We ran SCAN+rVV10 on a neutral Se-on-Cr antisite (Se_Cr) (next to 3 S and 3 Se) in Cr2S3Se (space group P3m1, #156) (24-atom cell) and found that its largest local magnetic moment (spin contribution) is 2.594 μB.
We ran r2SCAN+rVV10 on a substitutional Cr impurity at the Ta site (Cr_Ta) in ditantalum pentoxide (space group Pmmn, #59) (6.25% Cr) (remark: doubtful: differences from other cells or methods may come from unequal k-meshes, smearings or other settings) and found that its largest local magnetic moment (spin contribution) is 0.942 μB.
When RuGaF6 (space group R-3, #148) is calculated with r²SCAN, the largest local magnetic moment (spin contribution) is 0.734 μB.
When MoVS2Se2 (space group P-6m2, #187) is calculated with HSEsol, the largest local magnetic moment (spin contribution) is 1.226 μB.
When RbCrSe2 (space group R3m, #160) is calculated with PBEsol, the largest local magnetic moment (spin contribution) is 2.993 μB.
In experiments on Co3PdN (Pm-3m), the ordered moment is 1.2 μB (film, for Co, magnetometry). When antiperovskite Co3PdN is calculated with HSE12s (remark: doubtful: the cells may be in different spin or electronic states, so their differences needn't come from the stated change), the largest local magnetic moment (spin contribution) is 2.216 μB.
We ran r²SCAN on a RbSmSe2(11-20) slab (space group R-3m, #166) (4.3 Å film) and found that its largest local magnetic moment (spin contribution) is 5.050 μB.
When a CoI2O6(1 0 0) slab (space group P21, #4) (10.8 Å film) is calculated with PBEsol, the largest local magnetic moment (spin contribution) is 2.468 μB.
We ran r²SCAN on a neutral K vacancy in CsKAgSb (space group Ama2) (32-atom cell) and found that its largest local magnetic moment (spin contribution) is 0.109 μB.
We ran PBEsol on a Rb2MnHgCl6(1 0 0) slab (space group Fm-3m, #225) (7.2 Å film) (remark: not the ground state) and found that its largest local magnetic moment (spin contribution) is 2.842 μB.
When Ag2Cr2SiS6 (space group C2/m, #12) is calculated with r²SCAN (remark: not the ground state), the largest local magnetic moment (spin contribution) is 2.853 μB.
When an YMoO3(1 0 0) slab (space group Pnma, #62) (8.8 Å film) is calculated with r²SCAN (remark: not the ground state), the largest local magnetic moment (spin contribution) is 1.846 μB.
When Li2ReBr6 (space group P-31m, #162) is calculated with HSE06 (remark: not the ground state), the largest local magnetic moment (spin contribution) is 2.661 μB.
When K2VBr6 (space group C2/m, #12) is calculated with HISS, the largest local magnetic moment (spin contribution) is 1.084 μB.
When barium iron tantalate (space group Fm-3m, #225) is calculated with MS-B86bl (remark: not the ground state), the largest local magnetic moment (spin contribution) is 4.112 μB.
We ran WC on Ba3Mn2WO9 (space group P-3m1) and found that its largest local magnetic moment (spin contribution) is 3.587 μB.
When Ba2CoSi2O7 (space group P-421m, #113) is calculated with r2SCAN+rVV10, the largest local magnetic moment (spin contribution) is 2.568 μB.
When the (110) surface of CaIrO3 (space group Cmcm) (9.0 Å film) is calculated with r²SCAN (remark: doubtful), the largest local magnetic moment (spin contribution) is 0.504 μB.
We ran r²SCAN on BaVF6 (space group R-3m, #166) and found that its largest local magnetic moment (spin contribution) is 0.840 μB.
When MgZn3V2O8 (space group R-3m, #166) is calculated with BEEF-vdW, the largest local magnetic moment (spin contribution) is 0.985 μB.
We ran r2SCAN+rVV10 on TiMn2O6 (space group P-31m, #162) (remark: not the ground state) and found that its largest local magnetic moment (spin contribution) is 2.578 μB.
We ran r2SCANh on a substitutional Sn impurity at the In site (Sn_In) (4-fold site) in indium(II) telluride-I (1 in 16) and found that its largest local magnetic moment (spin contribution) is 0.121 μB.
When RbNiInCl6 (space group P312, #149) is calculated with LDA, the largest local magnetic moment (spin contribution) is 1.407 μB.
We ran BEEF-vdW on CuZrBr6 (space group C2) and found that its largest local magnetic moment (spin contribution) is 0.407 μB.
When Co3C2Se2O10 (space group C2/m, #12) is calculated with r2SCAN+rVV10, the largest local magnetic moment (spin contribution) is 2.642 μB.
When Eu2CN2Cl2 (space group C2/m, #12) is calculated with HSE12, the largest local magnetic moment (spin contribution) is 6.878 μB.
When a substitutional Ag impurity at the Ni site (Ag_Ni) in D019 Ni3In (16.7% Ag) is calculated with GAM, the largest local magnetic moment (spin contribution) is 0.000 μB.
When TiVO4 (space group Pmc21, #26) is calculated with r2SCAN+D3(BJ), the largest local magnetic moment (spin contribution) is 0.799 μB.
We ran LDA+U on a CsGdTe4(1 0 0) slab (space group P4/nbm, #125) (13.5 Å film) and found that its largest local magnetic moment (spin contribution) is 6.920 μB.
When NaZr2VF11 (space group C2/m, #12) is calculated with r²SCAN, the largest local magnetic moment (spin contribution) is 2.400 μB.
When a substitutional Cd impurity at the Hg site (Cd_Hg) in HgCrF6 (space group R-3, #148) (1 in 4) is calculated with r²SCAN (remark: doubtful: the run may have ended in a false, metastable or unconverged electronic or spin state), the largest local magnetic moment (spin contribution) is 1.833 μB.
When MgMn2P2O8F2 (space group P-1) is calculated with rMS-RPBEl, the largest local magnetic moment (spin contribution) is 3.700 μB.